First-principles data

Calculations on WHfCSi (R3m) (on the lattice of WTiCSi) with PBEsol yield a density of states N(E) averaged over approximately E$_{F}$ ± 0.2 eV of 0.573 states/eV per atom and a mean Fermi speed of 4.322 10⁵ m/s. In experiments on GeO2 (P42/mnm), the volume is 9.21 Å³/atom (diffraction). With PBEsol+D3(BJ), we obtain for α-cristobalite GeO2 (P41212) an atomic volume of 13.9 Å3/atom. Calculations on WMoCo$_{2}$Al$_{4}$ (Pmm2) (ε$_{biax}$ = +1% in the (001) plane) with PBE (remark: not the ground state) yield a magnetization M of 0.16 Bohr magnetons per atom. Experiment gives CoTa2 (I4/mcm) a volume of 15.49 Å³/atom (diffraction). With EAM (force field), we obtain for CoTa2 (Fm-3m) an atomic volume of 16.9 Å3/atom. With revTPSS, we obtain for TaW$_{4}$Ru$_{3}$ (P4/mmm) a ΔH$_{f}$ of 0.08 eV atom⁻¹. Calculations on PtAl7 (R-3m) with revTPSS yield a density of states N(E) averaged over approximately E$_{F}$ ± 0.2 eV of 0.364 states/eV per atom. With PBEsol, we obtain for Sn2HfS6 (P-3m1) (-2% biaxial strain in the (0001) plane) a m$_{e}$* of 0.48 m0. Calculations on CrTiCN (P4/mmm) (-3% uniaxial strain along [100], other dimensions held) with r2SCAN (remark: not the ground state) yield a magnetization M of 0.69 Bohr magnetons per atom. Calculations on cubic perovskite RbCaCl$_{3}$ with MACE-MPA-0 (machine-learned potential) yield a v$_{L}$ (polycrystal) of 4.070 km/s, a v$_{t}$ (polycrystal) of 2.244 km/s and a Debye temperature from elastic constants of 234.5 K. With PBEsol, we obtain for In$_{3}$Cu$_{5}$O$_{4}$ (C2) a softest optical mode frequency at q = 0 (negative if unstable) of 23.92 cm⁻¹. Experiment gives HfO2 (phase not stated) a smallest direct gap of 5.9 eV. Calculations on t-HfO$_{2}$ with LAK yield a calculated minimum vertical band gap of 5.524 eV. With PET-MAD-S 1.6 (machine-learned potential), we obtain for SrLa (P$\bar{6}$m2) a Debye temperature from elastic constants of 137.8 K. Calculations on γ-WO$_{3}$ (+0.8% uniaxial deformation along [001]) with revTPSS (remark: doubtful: the cells may differ in a second way, such as a distortion that only some of them made, so their differences needn't come from the stated change) yield a harmonic mean of the directional hole effective masses of 1.608 m0. Calculations on In2PAs (P-4m2) with PBE yield an atomic volume of 28.3 Å3/atom. With PBE+D3(BJ), we obtain for InAlSb$_{2}$ (P3m1) a bulk modulus K of 47 GPa. With PBE, we obtain for RbLiSr$_{2}$Cl$_{6}$ (P4/mmm) (under 3 GPa pressure) a calculated band gap of 4.10 eV. Calculations on Li$_{4}$MnCo$_{3}$O$_{8}$ (R$\bar{3}$m) (ε$_{biax}$ = -3% in the (0001) plane) with PBE yield a strain perpendicular to the (0001) plane of 1.861 %. Calculations on Mn$_{6}$GaSn (P$\bar{6}$m2) with PBE (remark: not the ground state) yield a ΔH$_{f}$ of 0.09 eV atom⁻¹. Calculations on VN (P6$_{3}$mc) (same cell size and shape as AlN) with PBEsol (remark: without LO-TO splitting) yield a maximum zone-center phonon frequency (no LO-TO splitting) of 650 cm⁻¹. Calculations on WPt$_{2}$Si$_{3}$ (Pmc2$_{1}$) with PET-OMat-S (machine-learned potential) (remark: without LO-TO splitting) yield a maximum zone-center phonon frequency (no LO-TO splitting) of 410 cm⁻¹. Experimentally, unstrained MgO (rocksalt, Fm-3m) has a band gap of 7.5 eV (approximate value). Calculations on wurtzite MgO (+2.25% (0001) biaxial strain, out-of-plane dimension fixed) with HSE03 yield a calculated band gap of 4.42 eV. Calculations on RbZn$_{2}$BO$_{3}$H$_{2}$ (R32) (same cell size and shape as RbZn$_{2}$BO$_{3}$F$_{2}$) with r2SCAN yield a mean nearest-neighbour distance of 1.654 angstrom and an average first-shell bond length around the H site of 1.587 angstrom. Calculations on Ga$_{2}$PSb (P3m1) (same cell size and shape as Ga$_{2}$AsSb) with PBEsol yield a mean nearest-neighbour distance of 2.479 angstrom and an average P-site bond length (4 nearest neighbors) of 2.479 angstrom. Calculations on TaAlCSi (R3m) with PET-OMat-S (machine-learned potential) yield a softest optical mode frequency at q = 0 (negative if unstable) of 154.2 cm⁻¹. With PBEsol, we obtain for CaCd$_{9}$Co$_{2}$ (P6/mmm) an atomic volume of 19.7 Å3/atom. With PET-OMat-S (machine-learned potential), we obtain for MgCd$_{3}$Hg$_{3}$Te$_{7}$ (R3m) (ε$_{biax}$ = -1% in the (0001) plane) a strain energy of 1.510 meV atom⁻¹ and a mean in-plane stress σ$_{∥}$ (positive = tensile) of -0.669 GPa. Calculations on CaMnSi (P4/nmm) (-0.75% uniaxial strain along [001]) with MACE-MPA-0 (machine-learned potential) (remark: doubtful: it relaxed to a cell whose proportions differ from the given one's by over 8%) yield a strain energy of 0.075 meV atom⁻¹ and a σ (uniaxial, tension positive) of -0.166 GPa. Calculations on Zr2As3NS12 (Pm) with r2SCAN+rVV10 yield a calculated band gap of 1.08 eV. Calculations on Na$_{2}$BaNBr (P4/mmm) with r2SCAN yield a density of states N(E) averaged over approximately E$_{F}$ ± 0.2 eV of 0.252 states/eV per atom. With SevenNet-0 (machine-learned potential), we obtain for M-type LuTaO4 (C2/c) an energy per atom referenced to the P$\bar{4}$m2 structure of -177.9 meV atom⁻¹. Calculations on DyFe4Zn2Si4 (I-42m) with PBE yield an atomic volume of 14.8 Å3/atom. With LDA, we obtain for spinel Mg$_{2}$GeO$_{4}$ (ε$_{biax}$ = -1% in the (110) plane) a m$_{e}$* of 0.32 m0.